1. C12H9NOS2 in P2_1/c, at 2 GPa: HSE06+D3 longest distance from N to its first shell of neighbours 1.436 Å, change in volume -11.97 %
2. Al2GaIn2N5 in I-4m2: optB88-vdW formation energy -0.9 eV per atom
3. Co4GeSc2Sn in P4/nmm: r²SCAN net magnetic moment 0.3 μB per atom
4. AlMnMo2 in F-43m: GGA-PBEsol (remark: not the ground state) density of states within about 0.2 eV of the Fermi level 0.819 states/eV per atom, mean Fermi velocity 2.777 10⁵ m/s, spin polarisation near the Fermi level -48.02 %, largest spin moment on one atom 1.709 μB
5. CGe4Si4Sn in Cm, +1.5% biaxial strain in the (100) plane: PET-OMat-S (machine-learned potential) volume 21 Å³ per atom
6. AlH6LiRb2 in Fm-3m: GGA-PBEsol onset of strong absorption (10 per μm) 4.681 eV, reflectance at 589 nm 12.35 %, refractive index at 589 nm 2.083, extinction coefficient at 589 nm 0.000, refractive index at 193 nm 1.375, extinction coefficient at 193 nm 1.941
7. MgSr in Pm-3m: HSE (remark: doubtful) Poisson's ratio (Hill average) 0.258
8. GeMn2Pd3 in P-3m1, at 6 GPa: rVV10 density of states within about 0.2 eV of the Fermi level 0.528 states/eV per atom, spin polarisation near the Fermi level -27.70 %, largest spin moment on one atom 3.813 μB
9. BaIn2Ir in Cmcm: revTPSS density of states within about 0.2 eV of the Fermi level 0.523 states/eV per atom
10. CrMn3Ni2 in Amm2, at 8 GPa: PET-OMAD-S (machine-learned potential) volume 10 Å³ per atom
11. Gd2S3-type O3Y2 in Pnma: GGA-PBEsol volume 13 Å³ per atom [experiment: O3Y2 (Ia-3): volume = 14.91 Å³/atom (diffraction)]
12. AlBiO6Pb2 in Fm-3m: SOGGA formation energy -1.5 eV per atom
13. Nb6AlGaC2 in Amm2, +3% biaxial strain in the (010) plane: GGA-PBEsol (remark: doubtful: the average over energy may be far from the value at the Fermi level itself, and can even change the other way) density of states within about 0.2 eV of the Fermi level 0.449 states/eV per atom
14. Br4Cs2I2Sn in I4/mmm, on the lattice of Cs2SnCl4I2: r²SCAN bulk modulus 20 GPa
15. BrCl3Cs2I2Sn in Amm2: PET-OMat-S (machine-learned potential) volume 41 Å³ per atom
16. Zr6CuBi2 in P-62m: r²SCAN formation energy -0.4 eV per atom
17. PtSe4W in C2/m: r²SCAN+rVV10 mean distance from the W site to its 6 nearest neighbours 2.538 Å
18. As4Ga7Sb3 in R3: GGA-PBEsol volume 25 Å³ per atom
19. wurtzite HgSe: PET-MAD-S 1.6 (machine-learned potential) energy relative to the P63/mmc structure -90.70 meV/atom
20. Pb3SnSe4 in I-42m: r²SCAN formation energy -0.4 eV per atom
21. C10H24Cu2N4O8 in P-1, at 2 GPa: LDA (remark: not the ground state; doubtful) volume 7 Å³ per atom [experiment: C10H24Cu2N4O8 (P-1) at ambient pressure: volume = 8.57 Å³/atom (123 K, diffraction)]
22. Hf4InPd5 in P4/mmm: GGA-PBEsol bulk modulus 146 GPa
23. C2H12Ga2N2 in P21/c, at 2 GPa: LDA mean electron effective mass 1.53 electron masses
24. NbS2Se2W in Pm, -0.8% biaxial strain in the (001) plane: rev-vdW-DF2 density of states within about 0.4 eV of the Fermi level 0.405 states/eV per atom, energy relative to the unstrained cell 2.035 meV/atom, mean in-plane stress, positive in tension -1.859 GPa